Simulation summary

crystal; symmetry; system; measured; method; remark; result
P1 Sn2; I4₁/amd; +0.75% biaxial strain in the (001) plane; -; PBEsol; -; out-of-plane strain normal to (001) -0.502 %
C4 Cr1 Ti6 Zr1; P6̄m2; -; -; PET-OMat-S (machine-learned potential); -; "isotropic shear modulus μ (Hill approximation) 44.51 GPa; Hill-averaged Young's modulus 121.7 GPa; elastic stiffness constant C11 247.4 GPa; elastic stiffness constant C12 172.2 GPa; elastic stiffness constant C13 85.91 GPa; elastic stiffness constant C33 219.6 GPa"
C5 Ti8; R3̄m; -3.6% biaxial strain in the (0001) plane; -; PBE; -; "average DOS within approximately ±0.4 eV of the Fermi level 0.513 states/eV per atom; strain energy E_s 47.80 meV atom⁻¹; mean biaxial stress (tension positive) -16.98 GPa"
F6 Na1 Tl1 Zn2; Pmm2; at 5 GPa; -; PBEsol; -; calculated minimum vertical band gap 4.268 eV
Cd1 Mg1 O2; R3̄m; -; -; GW (G0W0 from PBE); -; calculated band gap E_g 2.64 eV
stishovite (silicon dioxide); -; -; optical gap = 8.75 eV (single crystal, 290 K, optical absorption threshold); GW (G0W0 from PBE); -; calculated minimum vertical band gap 8.572 eV
Pd1 Pt1 Sn2; P3̄m1; -; -; PET-OMat-S (machine-learned potential); -; lowest ω_opt(Γ) (< 0 if imaginary) 90.31 cm⁻¹
Ni1 Pt1; R3̄m; +1% biaxial strain in the (0001) plane; -; MEAM (force field); -; volume per atom 13.3 Å^3/atom
Al1 B1 P2; C2/m; at 2 GPa; -; rev-vdW-DF2; -; "longest B bond length in the first coordination shell 2.180 Å; volumetric strain -1.890 %"
Co2 Ni2 Pd1 Pt3; Pmm2; -2% biaxial strain in the (100) plane; -; PBE; -; volume per atom 13.2 Å^3/atom
hexagonal WSi2; P6422; -; WSi2 (I4/mmm): bulk modulus = 222 GPa; PET-OMat-S (machine-learned potential); -; bulk modulus B 214 GPa
InGaN2; P3m1; -; In0.5Ga0.5N (alloy, wurtzite, P63mc): band gap = 1.75 eV (film, 295 K, optical absorption); HSE06; -; calculated minimum vertical band gap 1.561 eV
Mn1 S2 Zn1; Cm; +1% biaxial strain in the (001) plane; -; PBE; -; net spin moment 0.00 μB/atom
Bi1 Ge2 Sb1 Te5; R3m; -; -; optB88-vdW; without LO-TO splitting; highest phonon wavenumber at q = 0 (without LO–TO splitting) 175 cm⁻¹
gallium(III) nitride; P6₃/mmc; -; GaN (P63mc): volume = 11.52 Å³/atom (diffraction); r2SCAN; -; volume per atom 9.6 Å^3/atom
Bi1 Sb3 Se1 Te5; Cm; -; -; r2SCAN+D3(BJ); -; "shortest bond length from Te to its first coordination sphere 2.991 Å; longest Te bond length in the first coordination shell 3.236 Å"
Ge1 Si7; R3m; +3% uniaxial strain along [0001]; -; Tersoff (force field); -; volume per atom 20.7 Å^3/atom
Si1 Sn1; Amm2; -; -; r2SCAN; -; formation energy from the elements 0.45 eV per atom
zircon-type ZrSiO₄; -; -; band gap = 6.5 eV (body-centred tetragonal, approximate); r2SCAN; -; calculated band gap E_g 5.30 eV
antifluorite Li2Se; Fm-3m; -; -; PBEsol; -; lowest ω_opt(Γ) (< 0 if imaginary) 288.1 cm⁻¹
Bi4 Ge1 Sn1 Te8; C2/m; -; -; MACE-MPA-0 (machine-learned potential); -; "isotropic shear modulus μ (Hill approximation) 8.36 GPa; Hill-averaged Young's modulus 23.31 GPa; VRH Poisson's ratio 0.395; polycrystalline longitudinal sound velocity 2.550 km s⁻¹; v_t (polycrystal) 1.064 km s⁻¹; elastic Debye temperature θ_D 111.8 K"
Ag1 Lu1 Se2; P2₁2₁2₁; -1.2% uniaxial strain along [100]; -; HSE06@PBE; -; calculated minimum vertical band gap 2.192 eV
K1 La1 O6 Zr2; Amm2; -; -; PBEsol; -; CBM effective mass 0.72 m₀
Al1 Cu1 Fe2; Pmmm; -; -; MACE-MPA-0 (machine-learned potential); -; "isotropic shear modulus μ (Hill approximation) 57.56 GPa; Hill-averaged Young's modulus 152.2 GPa; VRH Poisson's ratio 0.322; polycrystalline longitudinal sound velocity 5.640 km s⁻¹; v_t (polycrystal) 2.889 km s⁻¹; elastic Debye temperature θ_D 418.8 K"
Au3Sb; Pmm2; -; -; PBEsol; -; "mass density 15.46 g cm⁻³; nearest-neighbor distance averaged over all atoms 2.878 Å; lattice parameter along the a axis 3.448 Å; unit cell dimension b 4.491 Å; length of lattice vector c 4.943 Å; ⟨d⟩ from the Au site to its 12 NNs 3.027 Å"
manganese(II) sulfide; R3̄m; on the lattice of MnSe; unstrained MnS (α, Fm-3m): ordered moment = 5 μB (for Mn, 4.2 K); PBE0; -; largest atomic spin magnetic moment 4.533 μB
Cd5Ga3; Pmmm; +3% biaxial strain in the (010) plane; -; PBEsol; -; "average DOS within approximately ±0.2 eV of the Fermi level 0.351 states/eV per atom; mean biaxial stress (tension positive) 2.040 GPa"
WTi3Si4; Pmm2; at 6 GPa; -; r2SCAN; -; average DOS within approximately ±0.2 eV of the Fermi level 0.421 states/eV per atom
InGa2NAs2; P3m1; -; -; PET-OMAD-S (machine-learned potential); -; "elastic stiffness constant C44 30.43 GPa; VRH Poisson's ratio 0.369; Vickers hardness (empirical model) 3.150 GPa"
Au1 K1 Li2 O2; P1; -; -; MACE-MPA-0 (machine-learned potential); -; "isotropic shear modulus μ (Hill approximation) 12.34 GPa; Hill-averaged Young's modulus 32.37 GPa; ω_max(Γ) of the simulation cell 691.6 cm⁻¹; energy relative to the ordered I4mm structure 22.81 meV atom⁻¹"
Co3 Fe1 Ni3 Pd1; P4mm; -; -; PBEsol; -; "average DOS within approximately ±0.2 eV of the Fermi level 1.183 states/eV per atom; spin polarization near the Fermi level -70.69 %; largest atomic spin magnetic moment 2.700 μB"
HfMoN2; P-3m1; -1.6% biaxial strain in the (11-20) plane; -; SevenNet-l3i5 (machine-learned potential); -; "strain energy E_s 8.432 meV atom⁻¹; mean biaxial stress (tension positive) -7.402 GPa"